DFT results

| Formula | Symmetry | Case | Functional | Remark | Result | expt. |
|---|---|---|---|---|---|---|
| Mo₂WS₆ | - | ultrathin sheet | DFT-PBEsol | - | lattice parameter along the a axis 5.441 Å; average nearest-neighbor distance 2.393 Å; thickness t measured between outermost atomic centres 3.122 Å | - |
| Zr2Si4CGe5 | P3m1 | - | DFT-PBEsol | - | near-Fermi-level density of states (DOS, window half-width ≈ 0.4 eV) 0.598 states/eV per atom | - |
| rocksalt zirconium mononitride | - | - | DFT-PBEsol | - | volume 11.8 Å³ per atom | volume = 11.99 Å³/atom (diffraction) |
| HfSiC2 | P63mc | +1.5% biaxial strain in the (0001) plane | PET-OMAD-S (machine-learned potential) | - | volume 13.3 Å³ per atom | - |
| Ga₂PdLi | Fm3̄m | pressurized to 5 GPa | DFT-PBEsol | without LO-TO splitting | maximum zone-center phonon frequency (no LO-TO splitting) 384 cm⁻¹ | - |
| Ru₃FeLa₄Si₄ | I4̄2m | - | SevenNet-l3i5 (machine-learned potential) | - | heat of formation -0.75 eV atom⁻¹ | - |
| ordered AgGa₀.₅Al₀.₅S₂ | Aem2 | - | DFT (LDA) | doubtful: the gap is so narrow that the bands may be inverted | average electron effective mass 0.12 m_0 | - |
| 2H-copper indium oxide | - | - | SCAN | - | computed smallest direct gap 0.977 eV | - |
| Zn₂HgBeTe₄ | Pm | +1.5% isotropic strain within the (001) plane | DFT-PBEsol | - | strain energy 3.353 meV/atom; average of the two in-plane principal stresses (tension taken as positive) 1.313 GPa | - |
| FeTe (iron monotelluride) | F4̄3m | - | DFT-PBEsol | not the ground state | volumetric mass density 6.303 g cm⁻³; average nearest-neighbor distance 2.504 Å; lattice parameter along the a axis 5.782 Å; minimum Fe–neighbor distance d_min 2.504 Å | FeTe (tetragonal, P4/nmm): density = 6.8 g/cm³ (298 K) |
| NaICl₂ | R3̄m | - | DFT (LDA) | without LO-TO splitting | maximum zone-center phonon frequency (no LO-TO splitting) 263 cm⁻¹ | - |
| SnC₇ | P6̄m2 | - | DFT (LDA) | - | near-Fermi-level density of states (DOS, window half-width ≈ 0.2 eV) 0.097 states/eV per atom | - |
| NbTi₇C₄ | R3m | - | DFT-PBEsol | doubtful: it includes the strain energy of another functional's geometry | heat of formation -0.69 eV atom⁻¹ | - |
| Ir₂Co | P3̄m1 | under biaxial strain of +3% in the (0001) plane, other dimensions fixed | DFT (LDA) | - | net magnetic moment μ 0.49 μ_B/atom | - |
| AlN | P63/mmc | - | rVV10 | - | volume 15.7 Å³ per atom | AlN (P63mc): volume = 10.43 Å³/atom (diffraction) |
| SnGe | Imm2 | - | rSCAN | - | computed band gap E_g 0.00 eV | - |